First-principles data

Ga₄CuPt [P4/mmm, tetragonal] / PET-OMat-S (machine-learned potential) / ΔH_f: -0.34 eV per atom
Al2NP [P3m1] / PET-OMat-S (machine-learned potential) / volume: 15.2 Å³ per atom
Mn₂B [I4/mcm, tetragonal] / DFT-HSE06 (remark: without LO-TO splitting) / top zone-centre optical mode: 634 1/cm
SnTi₂ [P6₃/mmc, hexagonal] / DFT-PBEsol / N(E) within ~0.2 eV of E_F: 0.608 states/eV per atom / Voigt–Reuss–Hill shear modulus: 64.84 GPa / Young's modulus E in the Hill approximation: 165.9 GPa / second-order elastic constant C11: 225.8 GPa / second-order elastic constant C12: 111.3 GPa / second-order elastic constant C13: 46.64 GPa
rock-salt YN, +3% uniaxial strain along [001], other dimensions held / DFT-HSE06 (remark: without LO-TO splitting) / top zone-centre optical mode: 218 1/cm
rock-salt MgSe [Fm-3m] / AFQMC / K_0: 70 GPa [measured: bulk modulus = 62.8 GPa (powder, energy-dispersive X-ray diffraction under pressure)]
ordered In₀.₂Ga₀.₈N [R3m, rhombohedral] / DFT-PBEsol / volume: 12.2 Å³ per atom
Al₂B₄N₃P₃ [C222, orthorhombic], +1.5% uniaxial strain along [100] / DFT-r2SCAN / volume: 10.3 Å³ per atom
TiHfSi [I4/mmm, tetragonal] / DFT-PBEsol / N(E) within ~0.2 eV of E_F: 0.845 states/eV per atom / Voigt–Reuss–Hill shear modulus: 71.86 GPa / Young's modulus E in the Hill approximation: 185.0 GPa / directionally averaged bare plasma frequency: 4.075 eV / Drude ħω_p (ab-plane component): 4.118 eV / c-axis Drude plasma frequency: 3.988 eV
orthorhombic BaSi₂, +1.5% uniaxial strain along [001], other dimensions held / DFT-r2SCAN / avg. NN distance r_NN: 2.739 angstrom / min. Si–1NN distance: 2.389 angstrom / d_max from Si to its first coordination shell: 2.416 angstrom
Co₄NbSc [F4̄3m, cubic] / DFT-PBEsol / N(E) within ~0.2 eV of E_F: 1.278 states/eV per atom / Voigt–Reuss–Hill shear modulus: 106.5 GPa / Young's modulus E in the Hill approximation: 274.9 GPa / second-order elastic constant C11: 331.9 GPa / second-order elastic constant C12: 161.9 GPa / second-order elastic constant C44: 123.8 GPa
HfCa₂OS₃ [Immm, orthorhombic] / LAK / electron band mass: 0.51 m_e
GaMoNbSc [P4mm, tetragonal], +0.5% biaxial strain in the (110) plane / DFT-PBEsol (remark: without LO-TO splitting) / top zone-centre optical mode: 266 1/cm
Pd₉FeHf₂ [P3̄m1, trigonal] / DFT-PBEsol (remark: not the ground state) / net magnetic moment μ: 0.37 Bohr magnetons per atom
InAg₂Ti [F4̄3m, cubic], on the lattice of ZrAg2In / rMS-RPBEl / N(E) within ~0.2 eV of E_F: 0.656 states/eV per atom / mean Fermi speed: 3.042 10⁵ m/s
Sn₃S₄Se₂ [C2/m, monoclinic], -4.5% uniaxial strain along [010] / HSE06+D3(BJ) / volume: 22.3 Å³ per atom
Ag₂Sb [Fm3̄m, cubic] / BEEF-vdW / calculated E_g: 0.00 eV
ordered Mg₀.₆Zn₀.₄Se [I4̄m2, tetragonal] / DFT-PBEsol / K_0: 54 GPa
SnRe₃Ge₂ [P6/mmm, hexagonal] / DFT-r2SCAN / calculated density: 12.58 g/cm³ / avg. NN distance r_NN: 2.640 angstrom / lattice constant a: 5.478 angstrom / c-axis length: 4.177 angstrom / ⟨d⟩ from the Re site to its 10 NNs: 2.691 angstrom
SnCuSc [P6₃mc, hexagonal] / DFT-r2SCAN / ρ_0λ along c: 101.4 10⁻¹⁶ Ω m²
TiZn₂GeO₆ [R3, rhombohedral] / rev-vdW-DF2 / electron band mass: 1.54 m_e
Al₄Cu₃Pt [P4/mmm, tetragonal] / optB86b-vdW / ΔH_f: -0.37 eV per atom
Ga₂S₃ [Cmc2₁, orthorhombic] / r²SCAN+D3(BJ) / lattice constant a: 3.629 angstrom / b-axis lattice constant: 18.57 angstrom / c-axis length: 5.923 angstrom / calculated density: 3.921 g/cm³ / avg. NN distance r_NN: 2.284 angstrom / average distance d_avg from S to the 3 nearest atoms: 2.377 angstrom [measured: Ga2S3 (α, monoclinic, Cc): density = 3.74 g/cm³]
Ga₂In₃P₂Sb₃ [R3m, rhombohedral], +1% uniaxial strain along [0001], other dimensions held / SevenNet-l3i5 (machine-learned potential) / elastic strain energy: 0.669 meV per atom / uniaxial stress (tension positive): 0.719 GPa
LaBaTe₂ [R3̄m, rhombohedral], +2% biaxial strain in the (0001) plane / DFT-r2SCAN (remark: without LO-TO splitting) / top zone-centre optical mode: 128 1/cm
Al₃GaN₃As [P3m1, trigonal], -2.4% biaxial strain in the (0001) plane, other dimensions held / DFT-PBEsol (remark: doubtful) / elastic strain energy: 14.50 meV per atom
SrNiZnAl2 [I4mm] / DFT-r2SCAN / volume: 19.2 Å³ per atom
IrBaSiO₆ [P312, trigonal] / DFT-HSE06 / highest spin moment of any atom: 1.360 Bohr magnetons
ordered Ta₀.₅Nb₀.₅Au [P4/mmm, tetragonal], on the lattice of TaNbPd2 / DFT-PBEsol / bulk resistivity at room temperature: 11.7 μΩ cm
plattnerite (PbO₂), +0.75% uniaxial strain along [100] / DFT (LDA) (remark: doubtful: the cells may differ in a second way, such as a distortion that only some of them made, so their differences needn't come from the stated change) / lowest Γ-point phonon frequency excluding acoustic modes (imaginary reported as negative): 89.03 1/cm
MnNa₃H₆ [R3̄, rhombohedral], -2.4% biaxial strain in the (11-20) plane / DFT-HSE06 / c-axis length: 12.56 angstrom / calculated density: 2.077 g/cm³ / avg. NN distance r_NN: 1.829 angstrom / min. Na–1NN distance: 2.144 angstrom / d_max from Na to its first coordination shell: 3.110 angstrom / out-of-plane strain normal to (112̄0): 1.452 %
FrScO2 [I-42d] / DFT-PBEsol / ΔH_f: -2.70 eV per atom